DFT results

| crystal | space group | case | theory | remark | result | expt. |
|---|---|---|---|---|---|---|
| FeOCl-type zirconium nitride chloride | - | 2D sheet, 2 ML | LDA | - | calculated minimum direct band gap 1.791 eV | bulk ZrNCl (R-3m): smallest direct gap = 3.4 eV (at an unstated temperature, by optical absorption) |
| GaMg3 (111) surface | #221 | 7.5 Å thick film | HSE | - | work function φ 3.90 eV | - |
| NiNb4As | #124 | neutral arsenic vacancy, 24-atom supercell, referenced to the pure elements | HSE | doubtful: it includes the strain energy of another functional's geometry | E_f 2.55 eV | - |
| Co2RhRb2S4 (110) surface | #69 | 4.9 Å thick film | GGA-PBEsol | - | magnetization M 0.56 μB/atom | - |
| Nb2Co | I4/mcm | (101) surface, 7.7 Å film | r²SCAN | - | DOS near E_F (about ±0.2 eV) 1.121 states/eV per atom | - |
| zirconium dioxide | #137 | - | DD-RSH-CAM | - | calculated largest energy gap near the Fermi level 6.804 eV; calculated electronic gap between occupied and empty levels 6.804 eV | band gap = 5.8 eV (tetragonal) |
| Al4Cu2NiRu | #38 | neutral nickel-on-ruthenium antisite defect, 32-atom supercell, referenced to the pure elements | r²SCAN | - | E_f 0.55 eV | - |
| AlTa6Ti8 (0001) surface | #148 | 11.2 Å thick film | PET-MAD-S 1.6 (machine-learned potential) | - | specific surface energy 2.21 J/m² | - |
| Cu3Ag5 | #25 | substitutional lithium impurity at the copper site (site 2 of 2), 1 out of 12 | r²SCAN | - | substitution energy E_sub -0.54 eV | - |
| Sr2Ca2Mg2P2BiSb | #8 | - | HSE | - | calculated energy gap 1.31 eV | - |
| MnYbSb2 | #129 | substitutional iron impurity at the manganese site, 1 out of 8 | r²SCAN | doubtful | substitution energy E_sub 0.99 eV | - |
| Nb3TiZr2N6 | #156 | - | r²SCAN | - | DOS near E_F (about ±0.4 eV) 0.342 states/eV per atom | - |
| AlPt2TiSr | #119 | neutral aluminum vacancy, 25-atom supercell, referenced to the pure elements | GGA-PBEsol | - | E_f 2.52 eV | - |
| indium titanate | #63 | neutral titanium interstitial, 32-atom supercell | DD-r2SCANH | - | calculated largest energy gap near the Fermi level 2.160 eV; calculated electronic gap between occupied and empty levels 1.940 eV | - |
| CoW (10-10) surface | #166 | 3.9 Å thick film | GGA-PBEsol | - | calculated energy gap 0.00 eV | - |
| Y3AsS2 (100) surface | #71 | 5.9 Å thick film | rev-vdW-DF2 | - | work function φ 3.19 eV | - |
| Ag3NO3Se | #161 | substitutional germanium impurity at the oxygen site, 1 out of 12 | GAM | - | calculated largest energy gap near the Fermi level 0.691 eV; calculated electronic gap between occupied and empty levels 0.691 eV | - |
| AlPd2ScSr | #119 | - | r²SCAN | - | lattice parameter along the a axis 4.293 Å; lattice constant c 11.80 Å; ρ 5.686 g/cm^3; mean nearest-neighbour (NN) spacing 2.791 Å; minimum interatomic distance 2.654 Å | - |
| ordered ZrS0.4Se1.6 | #12 | neutral sulfur vacancy, 30-atom supercell, referenced to the pure elements | HSE06+D3(BJ) | doubtful: it includes the strain energy of another functional's geometry | E_f 4.43 eV | - |
| Ga2SSeTe | #8 | substitutional phosphorus impurity at the sulfur site, 1 out of 6 | LDA | doubtful: it includes the strain energy of another functional's geometry | substitution energy E_sub 1.32 eV | - |
| MoBaF6 (11-20) surface | #166 | 7.5 Å thick film | HSE | - | ionisation energy 6.78 eV | - |
| Ag2Au2Sr (100) surface | #139 | 6.2 Å thick film | r²SCAN | - | work function φ 3.50 eV | - |
| Ni6Pd5Mn | #25 | - | BEEF-vdW | - | magnetization M 0.75 μB/atom | - |
| NbVO4 (100) surface | #113 | 7.0 Å thick film | vdW-DF | - | CBM depth below vacuum 4.94 eV | - |